{"compound": "ε-zirconium(II) hydride", "method": "DFT (PBEsol)", "atomic volume [Å³ per atom]": 8.9, "observed": "volume 9.13 Å³/atom (diffraction)"}